Simulation summary

According to r2SCAN+rVV10, W₃Se₄Te₂ (space group No. 164) (lattice fixed to that of Zr₃Se₄Te₂) has a N(E) within ~0.2 eV of EF of 0.531 states/eV per atom.

At the DFT-PBEsol level, intermetallic AgCuSn (space group No. 38) shows a formation energy from the elements of 0.16 eV atom⁻¹.

According to r2SCAN+D3(BJ), AuNO₂F₆ (space group No. 10) (1 GPa) has a lowest zone-center optical phonon frequency (negative if imaginary) of 51.10 cm^-1.

At the optB88-vdW level, antimony phosphide (space group No. 164) shows a N(E) within ~0.4 eV of EF of 0.176 states/eV per atom.

According to HSEsol, intermetallic HfAu₂CuZn₂ (space group No. 12) has a N(E) within ~0.4 eV of EF of 0.394 states/eV per atom.

At the DFT-PBEsol level, Ba₂CuAgCd₂S₅ (space group No. 8) ((001) in-plane biaxial strain of +2.25%) shows a lowest zone-center optical phonon frequency (negative if imaginary) of 37.13 cm^-1.

According to r2SCAN+SOC, LaSi3 (space group Pmmn) has a formation energy from the elements of -0.25 eV atom⁻¹.

According to DFT-HSE06, ZnCdSSe (space group No. 8) (biaxially strained by +1% in the (001) plane, cell otherwise fixed) has a calculated minimum direct band gap of 2.088 eV. Experimentally, Cd0.5Zn0.5S0.5Se0.5 (wurtzite, P63mc) has a band gap of 2.45 eV (film, 300 K, optical transmission).

According to LDA (VWN), Fe3Ga (space group Immm) (+1% uniaxial strain along [010]) has a calculated bandgap of 0.00 eV.

According to PET-OMat-S (machine-learned potential), chalcopyrite cadmium germanium phosphide (space group No. 122) ((001) in-plane biaxial strain of -0.5%) (remark: without LO-TO splitting) has a highest-frequency Γ mode without LO–TO splitting of 365 cm^-1.

According to DFT-r2SCAN, chalcopyrite lithium gallium selenide has a lowest zone-center optical phonon frequency (negative if imaginary) of 76.11 cm^-1, an orientationally averaged electronic relative permittivity εr,∞ of 5.331, a mean long-wavelength refractive index of 2.309 and an optical birefringence (extraordinary minus ordinary) of 0.085.

According to DFT-PBEsol, Fe7CoN2 (space group I4/mmm) (remark: doubtful: two programs disagree under PBEsol) has a N(E) within ~0.2 eV of EF of 0.958 states/eV per atom.